How well do first-principles methods describe BaNd2ZnS5 (I4/mcm)?

### Volume
| source | value | notes |
|---|---|---|
| DFT (PBE) | 23.8 Å³/atom | calculated |
| DFT (r2SCAN) | 23.58 Å³/atom | calculated |
| r²SCANh | 23.56 Å³/atom | calculated |
| experiment | 23.24 Å³/atom | diffraction |